Calculated properties

* ZnNi2O4 (space group Fd-3m): MACE-MPA-0 (machine-learned potential) atomic volume 10 Å³ per atom
* AlCu (space group C2/m): EAM (force field) atomic volume 13 Å³ per atom
* Nb6AlAu (space group Pm-3): rev-vdW-DF2 atomic volume 18 Å³ per atom
* cubic BaRuO3: r²SCAN atomic volume 13 Å³ per atom [observed: BaRuO3 (R-3m): volume = 13.78 Å³/atom (diffraction)]
* xenotime YPO4 (space group I41/amd): PBEsol atomic volume 12 Å³ per atom [observed: volume = 11.87 Å³/atom (diffraction)]
* RuFeBr6 (space group R3): rev-vdW-DF2 (remark: doubtful) atomic volume 26 Å³ per atom
* D011 NiAl3: PBE atomic volume 15 Å³ per atom
* ZrGa3 (space group I4/mmm): PBE atomic volume 18 Å³ per atom [observed: volume = 17.21 Å³/atom (diffraction)]
* Pd (space group Fm-3m): PET-MAD-S 1.6 (machine-learned potential) atomic volume 15 Å³ per atom [observed: volume = 14.75 Å³/atom (diffraction)]
* SrNi2As2 (space group I4/mmm): SevenNet-0 (machine-learned potential) atomic volume 18 Å³ per atom
* CoCuFe4O8 (space group F-43m): PBEsol atomic volume 9 Å³ per atom
* ordered GeS0.5Se0.5 (space group Pmc21): rVV10 atomic volume 24 Å³ per atom
* MgAgN (space group Pnma): PET-OMAD-S (machine-learned potential) atomic volume 13 Å³ per atom
* Ta2Mo (space group Fmmm): PBEsol atomic volume 17 Å³ per atom
* ordered Hf0.5Ti0.5O2 (space group I-4m2): PBEsol atomic volume 13 Å³ per atom
* NbNiSi (space group P42/mmc): MACE-MPA-0 (machine-learned potential) atomic volume 15 Å³ per atom
* rock-salt AgBr (space group Fm-3m): GFN1-xTB (tight binding) atomic volume 25 Å³ per atom [observed: volume = 24.04 Å³/atom (diffraction)]
* ordered Mg0.5Zn0.5O (space group R-3m): CHGNet 0.3.0+D3(BJ) (machine-learned potential) atomic volume 10 Å³ per atom
* CdZn5Te3Se3 (space group Cm): PET-OMAD-S (machine-learned potential) atomic volume 26 Å³ per atom
* rock-salt CaSe (space group Fm-3m): PBEsol atomic volume 25 Å³ per atom
* Pt5PdSi3 (space group C2): PET-OMat-S (machine-learned potential) atomic volume 16 Å³ per atom
* Nb6CdIn (space group Pm-3): TPSS atomic volume 19 Å³ per atom
* VMo3Co4Si4 (space group P-43m): PBE atomic volume 14 Å³ per atom
* CdSe (space group P63/mmc): PET-OMat-S (machine-learned potential) atomic volume 24 Å³ per atom [observed: CdSe (P63mc): volume = 28.05 Å³/atom (diffraction)]